At the HSE06@PBE level, the (001) surface of anatase-type ZrO2 (I41/amd) (5.4 Å film) shows a conduction band minimum below the vacuum level of 1.63 eV. Experiment gives ZrO2 (phase not stated) an electron affinity of 2.5 eV.

According to GGA-PBEsol, NbCoNiSi$_{2}$ (I$\bar{4}$m2) has a magnetic moment of 0.06 μB/atom.

According to r²SCAN+D4, a sheet of Bi$_{2}$In$_{2}$As$_{3}$Br$_{3}$ (Cm) (1L) (remark: doubtful) has a valence band maximum below the vacuum level of 5.43 eV.

According to revPBE+D3(BJ), zincblende cadmium selenide (F$\bar{4}$3m) has a polycrystalline P-wave velocity of 3.511 km s⁻¹, a speed of sound (shear waves, polycrystal) of 1.512 km s⁻¹ and a Debye characteristic temperature from elastic data of 166.8 K. When CdSe (P63mc) is measured, the longitudinal speed of sound is 3.57 km/s (single crystal, low temperature, resonant Brillouin scattering), the transverse speed of sound is 1.622 km/s (polycrystal, 295 K, ultrasonic pulse-echo) and the Debye temperature is 180 K.

At the PBE+D3(BJ) level, a sheet of Bi3Se4 (R-3m) (2 layers) shows a work function Φ of 4.57 eV.

According to r²SCAN, a (11-20) film of CoNiSi$_{4}$ (≈9-Å-thick layer, film plane {110} in the underlying cubic frame) has a D(E) averaged from about 0.2 eV below to about 0.2 eV above E$_{F}$ of 0.358 states/eV per atom.

At the DFT-LDA level, a sheet of Hf3SeS4Te (remark: doubtful: it includes the strain energy of another functional's geometry) shows an E$_{mix}$ (reference: Hf$_{3}$Se$_{5}$Te and Hf$_{3}$S$_{5}$Te sheets of the same type) of -1.570 meV atom⁻¹.

According to GGA-PBE, InGaAsBi (R3m) (remark: doubtful: it includes the strain energy of another functional's geometry) has a ΔE$_{f}$ of -0.12 eV per atom.

At the GGA-PBEsol level, the (001) surface of Nb2HfO6 (P42/mnm) (17.9 Å film) shows a mean nearest-neighbour distance of 1.986 Å, a z$_{max}$ − z$_{min}$ of the slab's atomic positions of 16.51 Å and a shortest interatomic distance d$_{min}$ of 1.913 Å.

At the GGA-PBEsol level, Cu$_{2}$ZnSnSSe$_{3}$ (P1) shows a ΔE$_{f}$ of -0.40 eV per atom.

According to MACE-MPA-0 (machine-learned potential), HfTa$_{2}$C$_{3}$ (Immm) (remark: without LO-TO splitting) has an ω$_{max}$(Γ) of 659 1/cm.

According to GGA-PBEsol, a Co$_{Pt}$ center in K$_{2}$PtC$_{2}$ (P$\bar{3}$m1) (1 in every 6 substituted) has a total spin moment per cell of 0.998 μB and a max. atomic spin moment m$_{s}$ of 1.051 μB.

According to r²SCAN, Si substituting for Ga (site 2 of 3) in InGa3Al2P6 (P3m1) (16.7% Si) (remark: doubtful) has a total spin moment per cell of 0.116 μB and a max. atomic spin moment m$_{s}$ of 0.018 μB.

At the PET-OMat-S (machine-learned potential) level, zinc-blende SiGe (F-43m) shows a highest zone-center phonon frequency of the computed cell of 398.8 1/cm and a mixing energy relative to Si and Ge in the Fd$\bar{3}$m structure of 25.55 meV atom⁻¹.

According to PBE+D3, β-silicon nitride (0001) (thickness t = 7.3 Å) has a calculated energy band gap of 1.89 eV. As measured, bulk Si3N4 (amorphous) has a band gap of 5.0 eV (298 K).

According to r²SCAN+D3(BJ)-ATM, a sheet of ordered SnS$_{1.5}$Se$_{0.5}$ (Cm) (1L) has a calculated min. direct gap of 1.538 eV.

According to GGA-PBE, CsPbBrCl$_{2}$ (P4/mmm) has an electron effective mass m* of 0.24 mₑ.

According to SevenNet-0 (machine-learned potential), CdZnSe2 (Cm) has an atomic volume of 26.7 Å³ per atom.

At the DFT-LDA level, a 2D sheet of HfTaS2Se2 (#10) (2 layers) shows a work function Φ of 5.24 eV.

According to WC, Cd2Hg3ZnTe6 (Cm) (remark: doubtful: the gap is so narrow that the bands may be inverted) has an electron effective mass m* of 0.02 mₑ.

According to r²SCAN, a W$_{Ta}$ center in VTaC$_{2}$ (R$\bar{3}$m) (1 in every 7 substituted) (remark: doubtful: it includes the strain energy of another functional's geometry) has a substitution energy E$_{sub}$ of 1.70 eV.

According to GGA-PBE, an Al$_{Si}$ center in WGeSi (I4mm) (1 in every 9 substituted) has a D(E) averaged from about 0.4 eV below to about 0.4 eV above E$_{F}$ of 0.226 states/eV per atom.

At the DFT-LDA level, SnGeS$_{2}$Se$_{2}$ (P2$_{1}$/m) (remark: doubtful: the gap is so narrow that the bands may be inverted) shows an electron effective mass m* of 0.31 mₑ.

According to r²SCAN+D3(BJ)-ATM+SOC, ordered Ta$_{0.6}$Nb$_{0.4}$C (R$\bar{3}$m) has a D(E) averaged from about 0.4 eV below to about 0.4 eV above E$_{F}$ of 0.332 states/eV per atom.